When a neutral Al-on-In antisite in InAl3N4 in P21 (32-atom cell, from the pure elements) is calculated with DFT (r2SCAN), the energy of formation is -2.95 eV.
We ran DFT (r2SCAN) on a neutral O vacancy (next to 1 Cr and 2 Pd) in a sheet of CrPd2O6 (27-atom cell) and found that its height difference Δz between the highest and lowest atoms is 2.107 Å, its mean outward displacement of first-shell atoms from the defect site is 0.036 Å and its maximum displacement of a host atom from its unrelaxed position is 0.320 Å.
We ran SevenNet-0 (machine-learned potential) on CaYCu2Ga4 in Amm2, no. 38 and found that its ΔHf is -0.48 eV atom⁻¹.
When a (110)-oriented surface of Ba2FeBiO6 in Fm-3m, no. 225 (film thickness 11.7 Å) is calculated with DFT (r2SCAN) (remark: not the ground state; doubtful), the spin polarization near the Fermi level is 84.48 %.
We ran DFT (LDA) on ZrTe2 in C2/m, no. 12 and found that its ΔHf is -0.91 eV atom⁻¹. Experiment gives ZrTe2 (P-3m1) a formation enthalpy of -294.1 kJ/mol (powder, 298.15 K, fluorine combustion calorimetry).
We ran DFT (PBEsol) on the (10-10) surface of YCoGa in P-62m (11.9 Å film) and found that its N(E) within ~0.2 eV of EF is 0.854 states/eV per atom.
We ran DFT (PBEsol) on TaAlCu4 in F-43m and found that its volume is 13.0 Å^3/atom.
We ran OFR2 on Cd substituting for Cu in Pt7Cu in Fm-3m (1 in 4) (remark: doubtful: it includes the strain energy of another functional's geometry) and found that its substitutional energy is -0.54 eV.
We ran BEEF-vdW on a (100)-oriented surface of Pt4Pd3 in Immm, no. 71 (film thickness 5.5 Å) and found that its work function φ is 5.48 eV.
When a C-on-N substitution (C(N)) (site 4 of 4) in Mg2SnSiN4 in P2_1, no. 4 (1 in every 16 substituted) is calculated with hybrid DFT (HSE06), the calculated largest gap near EF is 1.841 eV, the calculated occupied-unoccupied gap is 1.841 eV, the net spin magnetization integrated over the cell is 1 μ_B and the largest local spin magnetic moment μ_spin is 0.454 μ_B.
We ran DFT (LDA) on CaIrGaAl in R3m (remark: doubtful: it includes the strain energy of another functional's geometry) and found that its ΔHf is -0.61 eV atom⁻¹.
We ran DFT (r2SCAN) on V4Fe5Ga in P4/mmm, no. 123 (remark: doubtful) and found that its calculated bandgap is 0.00 eV.
When a Ru-on-vanadium substitution (Ru(V)) (site 3 of 4) in SrV4O10 in P-1, no. 2 (1 in every 8 substituted) is calculated with DFT (r2SCAN), the calculated largest gap near EF is 1.136 eV and the calculated occupied-unoccupied gap is 0.676 eV.
When the (110) surface of TaNb3Ru4 in P4/mmm (6.4 Å film) is calculated with HSE12s, the work function φ is 4.62 eV.
We ran PET-MAD-S 1.6+D3(BJ) (machine-learned potential) on a sheet of WMoSSe3 in Pm (1 layer) and found that its cleavage energy Ecl is 0.43 J m-2.
When the (100) surface of ScIn3GaN5 in Imm2 (6.9 Å film) is calculated with HISS (remark: doubtful: it includes the strain energy of another functional's geometry), the γ_surf is 1.56 J m-2.
We ran DFT (r2SCAN) on a (10-10)-oriented surface of TaMoFe4 in P-3m1, no. 164 (film thickness 12.1 Å) (remark: doubtful) and found that its work function φ is 4.42 eV.
We ran BLYP on a neutral missing O atom (v(O)) (site 2 of 3) in a sheet of As2O3 (20-atom simulation cell) and found that its E_vac − E_VBM is 4.95 eV.
We ran hybrid DFT (HSE06) on a neutral missing Br atom (v(Br)) in CsInBr3 in R-3, no. 148 (30-atom simulation cell) and found that its calculated largest gap near EF is 0.537 eV and its calculated occupied-unoccupied gap is 0.000 eV.
When a (100)-oriented surface of ordered InP0.5As0.5 in Pmn2_1, no. 31 (film thickness 8.5 Å) is calculated with DFT (LDA), the calculated direct band gap is 0.959 eV.
We ran WC on ordered In0.5Al0.5S in P-1, no. 2 and found that its ΔHf is -0.84 eV atom⁻¹.
We ran hybrid DFT (HSE06) on a neutral Cu antisite on the Na site (Cu(Na)) in RbNaCuP in P2_1/m, no. 11 (32-atom simulation cell, with respect to the elemental phases) (remark: doubtful: it includes the strain energy of another functional's geometry) and found that its energy of formation is 0.79 eV.
When Mg6ZnInGa in P-62c, no. 190 is calculated with hybrid DFT (HSE06), the volume is 20.8 Å^3/atom.
We ran WC on a Li-on-Ga substitution (Li(Ga)) in Ti6Ga2As in P-62m, no. 189 (doped with 16.7% lithium) and found that its N(E) within ~0.4 eV of EF is 1.024 states/eV per atom.